{"compound": "rutile SnO2", "space_group": "P4_2/mnm", "method": "PBEsol", "average volume per atom [Å3/atom]": 12.2, "observed": "volume 11.92 Å³/atom (diffraction)"}